As measured, ZrB2 (P6/mmm) has a C33 of 436 GPa (single crystal, 300 K, rectangular parallelepiped resonance), a C44 of 248 GPa (hexagonal) and a C66 of 255.4 GPa (single crystal, 300 K, rectangular parallelepiped resonance). AlB2-type zirconium diboride was studied in DFT (LDA), where its C33 equals 470 GPa, its C44 equals 275 GPa and its C66 equals 271 GPa.